Simulation summary

At the r²SCAN level, L12 PdAu3 in Pm-3m shows a calculated band gap of 0.00 eV.

According to HSE, Zn3CdBe2Se6 in P3m1, No. 156 has a calculated band gap of 2.38 eV.

According to PBE0+SOC, Bi2Ag2SeSF4 in Amm2, No. 38 has a calculated band gap of 3.51 eV.

According to GAM, ZnRhHf4 in P4/mmm, No. 123 has a calculated band gap of 0.00 eV.

According to LDA, B2NP in P-4m2, No. 115 ((001) biaxial strain, ε = +1.6%) has a calculated band gap of 0.39 eV.

Measurements on Ga0.25Al0.75N (alloy, P63mc) find a band gap of 5.2 eV (film, doped, 295 K, photoluminescence). According to B3LYP, ordered Ga0.25Al0.75N in P-43m, No. 215 (ε_biax = +1.5% in the (111) plane, all other strains zero) has a calculated band gap of 5.03 eV.

In experiments on unstrained Na3Sb (α, P63/mmc), the band gap is 1.1 eV. According to vdW-DF3-opt1, cubic Na3Sb in Fm-3m (+1% uniaxial strain along [001]) has a calculated band gap of 0.52 eV.

At the r²SCAN0+SOC level, Sn2ZnMgP3Sb in P1, No. 1 shows a calculated band gap of 2.06 eV.

Measurements on BeO (P63mc) find a band gap of 10.6 eV (wurtzite). At the DD-r²SCANH level, wurtzite beryllium oxide in P63mc, No. 186 shows a calculated band gap of 11.51 eV.

At the HSE level, AlGa2In2N5 in R3m, No. 160 shows a calculated band gap of 1.65 eV.

Measurements on LaCo2P2 (I4/mmm) at ambient pressure find a band gap of 0 eV (a metal, no gap). According to HSE, ThCr2Si2-type LaCo2P2 in I4/mmm (at 4 GPa) has a calculated band gap of 0.00 eV.

According to PBEsol+U, K2Na2MgZn3P4 in Fmm2 has a calculated band gap of 1.08 eV.

According to HSE, TaMoC2 in P63/mmc, No. 194 (using the MoVC2 cell parameters) has a calculated band gap of 0.00 eV.

According to LDA, ordered TlI0.5Cl0.5 in Amm2, No. 38 ((001) biaxial strain, ε = -1%) has a calculated band gap of 1.40 eV.

At the HSE level, ordered Mg0.6Zn0.4Se in I-4m2, No. 119 shows a calculated band gap of 3.00 eV.

At the GGA-PBEsol level, Ag2ZnSnS4 in I-42m (+1.5% biaxial strain in the (001) plane, other dimensions held) (remark: doubtful: the gap is so narrow that the bands may be crossed or inverted) shows a calculated band gap of 0.07 eV.

According to HSE03+SOC, scheelite-type barium tungstate in I41/a, No. 88 (P = 1.5 GPa) has a calculated band gap of 6.02 eV.

At the r²SCAN+D3(BJ) level, Zr2Sc8CdMg in I4/mmm, No. 139 ((110) biaxial strain, ε = +1.6%) shows a calculated band gap of 0.00 eV.

According to HSE, CuAgAu2 in Immm, No. 71 has a calculated band gap of 0.00 eV.

At the HISS level, ZnBe3S3Te in R3m, No. 160 shows a calculated band gap of 2.83 eV.

At the PBEsol0 level, ordered Mg0.25Hg0.75S in P3m1, No. 156 (applied [1-100]–[0001] shear of +6.75%) shows a calculated band gap of 1.52 eV.

At the HSE level, ZnInZr2 in P4/mmm, No. 123 shows a calculated band gap of 0.00 eV.

At the MVS level, AuNaRb3ICl2 in Pm, No. 6 shows a calculated band gap of 2.95 eV.

At the r²SCAN level, Hg4Be2TeSe5 in Cm, No. 8 ((001) biaxial strain, ε = -4.5%) shows a calculated band gap of 0.44 eV.